Simulation summary

Fe$_7$PtSe$_{16}$ (R$\bar{3}$, #148) by DFT (r2SCAN) (remark: the magnetic order is undecided) => max. atomic moment 0.18 μB, μ$_{0M}$ 0.03 T, absolute DOS spin polarization at E$_F$ 37 %, energy by which FM order is favored over the best competing order 2 meV per magnetic atom
Fe$_5$Co$_3$ (Im$\bar{3}$m, #229) by OFR2 => max. atomic moment 2.80 μB, μ$_{0M}$ 2.43 T, absolute DOS spin polarization at E$_F$ 5 %, energy by which FM order is favored over the best competing order 171 meV per magnetic atom
Ni$_2$GaO$_4$ (Fd$\bar{3}$m, #227) by DFT (r2SCAN) => max. atomic moment 1.33 μB, μ$_{0M}$ 0.51 T, absolute DOS spin polarization at E$_F$ 100 %, energy by which FM order is favored over the best competing order 18 meV per magnetic atom
MnSi$_2$Se$_4$ (R$\bar{3}$m, #166) by r²SCAN+rVV10 => max. atomic moment 4.06 μB, μ$_{0M}$ 0.00 T, absolute DOS spin polarization at E$_F$ 0.00 %, energy by which FM order is favored over the best competing order -18 meV per magnetic atom
KTi4S8 (R-3m) by DFT (r2SCAN) (remark: the magnetic order is undecided) => max. atomic moment 0.14 μB, μ$_{0M}$ 0.02 T, absolute DOS spin polarization at E$_F$ 11 %
Cu$_{20}$O$_8$(NO$_4$)(AsO$_4$)$_7$ (P1, #1) by r²SCAN+U => max. atomic moment 0.70 μB, μ$_{0M}$ 0.00 T, energy by which FM order is favored over the best competing order -13 meV per magnetic atom
BaCoO$_2$ (P3$_1$21, #152) by r²SCAN+U => max. atomic moment 2.38 μB, μ$_{0M}$ 0.00 T, energy by which FM order is favored over the best competing order -74 meV per magnetic atom
NiWO$_4$ (P2/c, #13) by DFT (r2SCAN) => max. atomic moment 1.63 μB, μ$_{0M}$ 0.00 T, energy by which FM order is favored over the best competing order -16 meV per magnetic atom [experimental value: ordered moment 2.25 μB (for Ni, by neutron diffraction, on a single crystal)]
Sc$_8$CoCu$_2$ (C2/m, #12) by DFT (r2SCAN) => max. atomic moment 1.14 μB, μ$_{0M}$ 0.04 T, absolute DOS spin polarization at E$_F$ 56 %, energy by which FM order is favored over the best competing order 15 meV per magnetic atom
Ba$_7$Ru$_{16}$VO$_{48}$ (P31m, #157) by DFT (r2SCAN) (remark: the magnetic order is undecided) => max. atomic moment 1.39 μB, μ$_{0M}$ 0.03 T
Sr$_2$AlWO$_6$ (Fm$\bar{3}$m, #225) by DFT (r2SCAN) => max. atomic moment 0.45 μB, μ$_{0M}$ 0.10 T, absolute DOS spin polarization at E$_F$ 100 %, energy by which FM order is favored over the best competing order 35 meV per magnetic atom
Sc$_3$TiO (Pm$\bar{3}$m, #221) by r²SCAN+rVV10 => max. atomic moment 1.66 μB, μ$_{0M}$ 0.00 T, absolute DOS spin polarization at E$_F$ 0.00 %, energy by which FM order is favored over the best competing order -98 meV per magnetic atom